Calculated properties

* orthorhombic LaSb2 (Cmce, #64): r2SCAN formation enthalpy -1.03 eV atom⁻¹; vs expt.: formation enthalpy = -276 kJ/mol (300 K, direct-reaction isoperibol calorimetry)
* rhombohedral Ni3Fe2 (R-3m, #166): MACE-MPA-0 (machine-learned potential) formation enthalpy -0.01 eV atom⁻¹